Benchmark for Tm4(Te4O10)(SO4)4 (P-1)

Volume. Calculations give 14.64 Å³/atom with r2SCAN. In the lab it is 14.35 Å³/atom (100 K, diffraction).